Simulation summary

- zirconium silicate (ZrSiO4) (space group I4_1/amd): PBE enthalpy of formation -3.15 eV/atom; vs measured: formation enthalpy = -486 kcal/mol, or -3.51 eV/atom (zircon, 298 K)
- BiSbAsPO8 (space group Pm): SevenNet-l3i5 (machine-learned potential) (remark: doubtful: the cell and its end members may not have kept one structure) formation energy referenced to the Pm phases of BiSbAs2O8 and BiSbP2O8 9.200 meV per atom
- Zn4SSe2Te(11-20) (space group P3m1), slab thickness = 4.1 Å: r²SCAN+rVV10 computed bandgap 3.19 eV
- CsGaTeS (space group Cc): PET-OMat-S+D3(BJ) (machine-learned potential) elastic Debye temperature θD 119.4 K
- VFe (space group Pm-3m): r²SCAN+rVV10 (remark: doubtful) electronic density of states near the Fermi level (within about 0.2 eV) 0.861 states/eV per atom, average band velocity magnitude at EF 3.770 10⁵ m/s, spin polarisation near the Fermi level 52.29 %, largest single-site spin moment (m_max) 1.838 μB; vs measured: ordered moment = 0.91 μB (for Fe, ordered alloy, average Fe moment)
- MnCoF4, (100)-oriented film, t_film ≈ 10 Å, surface ∥ parent {110}_tet, Cl replacing the outermost F: PBEsol electron work function 5.58 eV
- WMoN2 (space group P3m1): PBEsol wavenumber of the lowest-lying optical phonon at the Brillouin zone centre (negative if imaginary) 92.45 cm⁻¹
- CaZn5O6 (space group P3m1), neutral Zn vacancy defect (site 4 of 5), 36-atom simulation cell, with respect to the elemental phases: r²SCAN+D3(BJ)-ATM (remark: doubtful: it includes the strain energy of another functional's geometry) formation energy 6.08 eV
- CuPt(110) (space group P4/mmm), slab thickness = 3.9 Å: LDA (remark: doubtful: it includes the strain energy of another functional's geometry) surface formation energy 2.37 J/m^2
- SrCaO2(11-20) (space group P-6m2), slab thickness = 3.4 Å: PBE IP 1.72 eV
- Ge3SiO8 (space group P2/m), neutral Ge vacancy defect (site 2 of 2), 48-atom simulation cell, with respect to the elemental phases: PBEsol (remark: doubtful: it includes the strain energy of another functional's geometry) formation energy 11.63 eV
- Ge2SiC (space group P3m1), (11-20) surface, 3.5 Å film: r2SCAN surface formation energy 0.62 J/m^2
- Sb4AsTe4Br (space group Cm), 2D sheet, 2 layers thick: HSE06 (remark: doubtful) IP 5.49 eV
- germanium telluride (GeTe), (100)-oriented film, thickness ≈ 12 Å, Pb substituted for the outermost Ge: HSE03 IP 4.02 eV
- WMoC2 (space group P-3m1): PBE electronic density of states near the Fermi level (within about 0.2 eV) 0.345 states/eV per atom, average band velocity magnitude at EF 3.771 10⁵ m/s
- HfTiN2 (space group Pmmn): rev-vdW-DF2 computed bandgap 0.00 eV
- Si3C2Ge(11-20) (space group P3m1), slab thickness = 9.8 Å: LDA electronic density of states near the Fermi level (within about 0.2 eV) 0.079 states/eV per atom
- GeSi2C2Sn(11-20) (space group P3m1), slab thickness = 3.5 Å: r²SCAN+D3(BJ)-ATM computed direct gap Eg,dir 1.149 eV
- TaNbC2 (space group P-6m2), S-on-C substitution (next to 3 Nb and 2 Ta), 1 out of 16: SevenNet-l3i5 (machine-learned potential) ΔE_sub -0.14 eV
- GaAl6P7 (space group Cm), neutral P vacancy defect (site 6 of 7), cell size N_atoms = 42: LAK computed largest eigenvalue gap in the neighborhood of the Fermi level 1.406 eV, computed HOMO-LUMO energy gap ΔEHL 0.492 eV
- α-copper indium diselenide(110), slab thickness = 4.1 Å: HSE06 computed direct gap Eg,dir 2.126 eV; vs measured: bulk CuInSe2 (I-42d): band gap = 1.01 eV
- In2GaAs3 (space group I-4m2), neutral As interstitial, 30-atom cell, from the pure elements: PBE (remark: doubtful: it includes the strain energy of another functional's geometry) formation energy 2.94 eV
- ScInAl2O6 (space group R3): PBE D_calc 4.849 g/cm^3, mean NN distance 1.983 Å, lattice constant a 5.170 Å, lattice constant c 13.74 Å, average distance between Sc and its 6 nearest neighbours 2.121 Å, average distance between In and its 6 nearest neighbours 2.203 Å
- Cd5S3Te2 (space group I-4m2): PBE computed direct gap Eg,dir 0.431 eV
- Pb2ZnO3 (space group P4mm), Tl-on-Pb substitution (site 1 of 4), 12.5% Tl-doped: rSCAN (remark: doubtful) computed largest eigenvalue gap in the neighborhood of the Fermi level 1.863 eV
- ScSbSe2Te (space group R3m): HSE06 computed direct gap Eg,dir 0.754 eV
- MgIn5(10-10) (space group P-62m), slab thickness = 5.0 Å: AM05 (remark: doubtful: it includes the strain energy of another functional's geometry) surface formation energy 0.54 J/m^2
- cadmium (Cd) (space group Fm-3m): PBE volume per atom 23.0 Å³ per atom; vs measured: Cd (P63/mmc): volume = 21.59 Å³/atom (diffraction)
- galena (lead(II) sulfide) (space group Fm-3m): PET-MAD-S 1.6 (machine-learned potential) enthalpy of formation -0.71 eV/atom; vs measured: formation enthalpy = -100 kJ/mol (298 K)
- Hf2S3Se (space group P3m1), neutral Se vacancy defect, cell size N_atoms = 24: PBE+D3(BJ) (remark: doubtful) electronic density of states near the Fermi level (within about 0.4 eV) 0.290 states/eV per atom
- Sn2GeN4 (space group I-42d): MACE-MPA-0 (machine-learned potential) (remark: doubtful: the cell and its end members may not have kept one structure) formation energy referenced to the I-43d phases of Sn3N4 and Ge3N4 -22.85 meV per atom
- Zr2SeS3, 2D sheet: PBE mh* (harmonic average over directions) 0.235 mₑ